Computed values

MgSiO3 (space group Pbcn) was studied in DFT (r2SCAN), where its ΔE_f equals -3.1 eV atom⁻¹. As measured, it has a formation enthalpy of -3086.2 kJ/mol for Mg2Si2O6 (protoenstatite, 298 K).
Within our DFT code (PBE), the NbC-gated HfO₂/SiO₂ bilayer (2.15 nm/0.4 nm) containing 1 cap-plane Al and 2 second-plane N atoms plus 3 oxygen-plane and 4 contact-plane vacancies is found to have a gate threshold voltage of 0.487 V, a log₁₀ of the gate dielectric leakage of -4.67 A/cm², a channel sheet density N_s of 3.83 10¹²/cm², an effective WF of 4.68 eV and a work per unit area to separate the interface into two free surfaces of 8.17 J/m2.
Within DFT (r2SCAN), orthorhombic GeLaPtSi₂ (space group Imm2, orthorhombic) is found to have a ΔE_f of -0.8 eV atom⁻¹.
Within DFT (PBE), the HCC–Si–Si–Cl dimer with S inserted into the dimer bond (−1% applied strain) is found to have a steric and strain contribution to the energy of 1.33 eV per dimer and an ionization potential of 4.50 eV.
Within DFT (r2SCAN), a (103) slab of tetragonal AcCuSi₃ (space group I4mm, tetragonal) is found to have a surface energy per unit area of 0.9 J/m2.
Within r²SCAN+rVV10, a (100) slab of tetragonal KLiNb₂O₆ (space group P4mm, tetragonal) is found to have an ionization potential (semilocal DFT) of 4.54 eV and a χ (semilocal DFT) of 2.27 eV.
tetragonal Al₆HfTa (space group P4/mmm, tetragonal) was studied in DFT (r2SCAN), where its volume per atom equals 16 Å³ per atom.
AlP/Si (cation-first stacking, ε_Si = +1%) was studied in DFT (PBEsol), where its abs(ε_barrier) equals 0.335 %.
Within HSE06, with the vacuum from r²SCAN, a (101̄0) slab of 2H-copper scandium oxide (space group P6₃/mmc, hexagonal) is found to have an ionisation energy (IE) of the most stable crystal face calculated with HSE06 of 5.76 eV and an EA (HSE06) of 2.06 eV.
Within DFT (r2SCAN), cubic BaS₂Y (space group Fd3̄m, cubic) is found to have a volume per atom of 26 Å³ per atom.
Within DFT (r2SCAN), trigonal KLi₅Nb₆O₁₂ (space group P3̄m1, trigonal) is found to have an equilibrium crystal shape (ECS) elongation of 1.
orthorhombic AcNi₂Si₄Tb (space group Amm2, orthorhombic) was studied in DFT (r2SCAN), where its theoretical density equals 7.19 g/cc, its formation energy ΔE_cp relative to the most competing phases equals 34 meV per atom and its total density of states (TDOS) at E_F equals 0.38 per eV per atom.
LaCuBiAs (space group P4/nmm) was studied in DFT (PBEsol), where its volume per atom equals 23 Å³ per atom.
Within PET-MAD, on a structure that it relaxed and DFT didn't, a (011̄2) slab of rhombohedral InNiSn (space group R3̄m, rhombohedral) is found to have a hydrogen adatom adsorption energy E_ad predicted by an ML potential on its own relaxed structure of -0.25 eV, a MLIP adsorption energy of CO (MLIP-relaxed structure) of -1.21 eV and a difference in adsorption energies (H minus CO) from geometry optimisation with a machine-learned force field of 0.96 eV.
The (100) surface of Ir2P (space group Fm-3m) (another cut) was studied in DFT (PBE), where its surface energy per unit area equals 1.8 J/m2.
Within hybrid DFT (HSE06), rhombohedral FHfN (space group R3̄m, rhombohedral) is found to have a computed band gap of 3.6 eV.
H2N–Si–Si(O)–OH dimers at +0.5% strain was studied in VASP (PBE, initial state), where its O(1s) core-electron binding energy shift equals -0.15 eV and its ΔBE(Si 2p, right atom) equals 0.56 eV.
zinc-doped GaAs containing 40 mol% GaSb, with a dopant concentration of 10^19.18 cm⁻³, after growth in 10^−1 bar of hydrogen at 550 °C and anion share 0.5 followed by annealing at 450 °C was studied in VASP (PBEsol), where its log10 of the free hole concentration p in cm⁻³ equals 19.18 and its chemical-potential supersaturation equals -0.530 eV.
ZnTe doped with lithium (10^20.65 cm⁻³) and aluminum (10^20.6 cm⁻³) and annealed at 500 °C following growth at 1000 °C in 10^−1 bar of hydrogen with anion share 1 was studied in HSE (33% exact exchange) defect and phase energies in mass action, where its log₁₀ solid solubility (cm⁻³) equals 20.80 and its chemical-potential supersaturation equals -0.0901 eV.
Within DFT (r2SCAN), cubic trilithium tantalate (Li₃TaO₄) (space group I4̄3m, cubic) is found to have a computed smallest valence-to-conduction band separation at the same k-point of 5.02 eV. Measurements on Li3TaO4 (alloy, Fm-3m) find a smallest direct gap of 4.95 eV (diffuse reflectance).
cubic RhTeY (space group F4̄3m, cubic) was studied in r²SCAN+rVV10, where its theoretical density equals 7.81 g/cc, its formation energy ΔE_cp relative to the most competing phases equals -51 meV per atom and its cohesive energy of the solid equals 5.47 eV atom⁻¹.
monoclinic Cs₈S₁₁ (space group Pm, monoclinic) was studied in hybrid DFT (HSE06), where its computed smallest valence-to-conduction band separation at the same k-point equals 2.30 eV.
Within PBEsol barriers and modes in the five-frequency model, Sb in Ag at 405 °C and −0.5 GPa (remark: positive pressure is hydrostatic tension) is found to have a log10 impurity diffusivity [cm^2/s] of -13.86.
monoclinic lithium bismuthate (LiBiO₃) (space group C2/m, monoclinic) was studied in r²SCAN+rVV10, where its net magnetic moment μ equals 0.0 Bohr magnetons per atom.